Calculated properties

At the r2SCAN level, Cu2PdTi2 (Immm) (no spin) shows a volume per atom of 14 Å³ per atom.

According to r2SCAN+U, Fe3Mn2Li5O10 (P-1) has a volume per atom of 9 Å³ per atom.

At the r2SCAN+rVV10 level, MgZnGe (P4/nmm) shows a volume per atom of 18 Å³ per atom.

According to r2SCAN, K2Cu(C2H3O2N3)2·4H2O (P21/c) has a volume per atom of 10 Å³ per atom. As measured, it has a volume of 10.15 Å³/atom (diffraction).

According to r2SCAN, antiperovskite SnLa3C has a volume per atom of 28 Å³ per atom.

According to HSEsol, Zn7MgTl24Cl40 (I-4m2) has a volume per atom of 27 Å³ per atom.

At the r2SCAN level, Bi2Mg3 (Ia-3) shows a volume per atom of 31 Å³ per atom.

At the r2SCAN level, Sc4RhCu3 (Pmmm) shows a volume per atom of 17 Å³ per atom.